DFT results

B2 N1 P1 in P3m1, (11-20)-plane biaxial strain: +3%, cell clamped out of plane; MN15-L; calculated band gap E_g: 0.4 eV
Be1 Li2 Sn1 Te4 in I-4; MACE-MPA-0 (machine-learned potential); volume: 30 Å³ per atom
Ga2 S1 Se1 in R3m; BLYP+D3(BJ); calculated band gap E_g: 1.3 eV
Ga1 Ru2 Y2 in Immm; HISS; calculated band gap E_g: 0.0 eV
Rh1 W3 in Fm-3m; HSE06 hybrid DFT; N(E) within ~0.2 eV of E_F: 1.117 states/eV per atom; average v_F: 3.279 10⁵ m/s
Se2 Te1 Y2 in Immm, cell parameters taken from Sc2Se2Te; HSE12; calculated direct gap E_g,dir: 2.284 eV
Au2 Ga2 Mg1 Y1 in P-3m1; vdW-DF3-opt2; volume: 19 Å³ per atom
Ca1 O2 Sr1 in I4_1/amd; DFT (PBEsol); B_0: 103 GPa
cubic zirconium(IV) carbide, under biaxial strain of -1.5% in the (110) plane; MS2; volume: 13 Å³ per atom [experimental value: unstrained ZrC (Fm-3m): volume 12.98 Å³/atom (298 K, diffraction)]
In1 Mg1 N2 Ti4 in P-6m2; PET-MAD-S 1.6 (machine-learned potential); E_form: -1.1 eV per atom
SrO2 (strontium dioxide) in Immm; r2SCAN meta-GGA; calculated band gap E_g: 2.7 eV
Cu1 Ge2 Mn1 Y1 in I-4m2, +1.5% uniaxial deformation along [110], cell otherwise fixed; MACE-MPA-0 (machine-learned potential); strain-induced change in total energy: 1.878 meV atom⁻¹; σ_uniaxial (tensile > 0): 2.258 GPa
Hf1 Ni1 P1 in P-6m2, under biaxial strain of -2.4% in the (0001) plane; DFT (PBEsol); lowest optical phonon frequency at Γ (imaginary shown as negative): 136.6 1/cm
Ga1 Li1 Nb1 Rh1 in F-43m; mBJ; effective mass of electrons: 0.25 m_0
Al1 Ga1 P2 in R-3m; SOGGA (remark: without LO-TO splitting); top zone-centre optical mode: 469 1/cm
Bi2 Sc1 Si2 Zr1 in P4mm; HSE06 hybrid DFT; N(E) within ~0.2 eV of E_F: 0.384 states/eV per atom; Voigt–Reuss–Hill shear modulus: 64.02 GPa; Young's modulus (Voigt–Reuss–Hill average): 153.6 GPa; elastic stiffness coefficient c11: 164.3 GPa; elastic stiffness coefficient c12: 50.32 GPa; elastic stiffness coefficient c13: 50.29 GPa
Cu6 Ni1 Pt1 in P4/mmm; r²SCAN-L; volume: 12 Å³ per atom
CV2 in P-3m1; r2SCAN meta-GGA; volume: 11 Å³ per atom [experimental value: CV2 (Pbcn): volume 10.99 Å³/atom (diffraction)]
Cd1 Mg1 Te4 Zn2 in R3m; r²SCAN-L; E_form: -0.6 eV per atom
Be1 Mg3 S3 Se1 in Cm; r²SCAN+D3(BJ); average high-frequency dielectric constant: 4.187; n_∞ (orientational average): 2.046
hcp Co in P63/mmc; rMS-RPBEl; net magnetic moment μ: 1.7 μB/atom [experimental value: saturation moment per atom 1.7 μB (hcp)]
Cs1 In2 Na1 Si2 in P4mm; PET-MAD-S 1.6 (machine-learned potential); lowest optical phonon frequency at Γ (imaginary shown as negative): 56.89 1/cm
Lu1 N2 Ta1 in P6_3/mmc; DFT (PBEsol); B_0: 278 GPa
Al4 La4 S1 Se1 in C2/m; HISS+SOC; volume: 26 Å³ per atom
Br1 Cd2 Cl1 F4 Rb2 in I4mm; r2SCAN meta-GGA; E_form: -2.3 eV per atom
Hf3WN4 in Cmmm; r²SCAN+rVV10; N(E) within ~0.2 eV of E_F: 0.257 states/eV per atom
Ge3Pb11 in R3m; rev-vdW-DF2; E_form: 0.3 eV per atom
TiGa2Al in I-4m2; SCAN+rVV10; E_form: -0.5 eV per atom
N1 Pt1 Sc2 Ti1 in P4/mmm; DFT (PBEsol); volume: 15 Å³ per atom
LaMg2Ag4 in I4/mmm; HSE12s (remark: doubtful); N(E) within ~0.2 eV of E_F: 0.493 states/eV per atom
Ag1 Au2 Mg3 in P4/mmm; SevenNet-l3i5 (machine-learned potential); volume: 18 Å³ per atom
As1 La2 O2 Sb1 Zn2 in P4mm; r²SCANh; calculated direct gap E_g,dir: 1.061 eV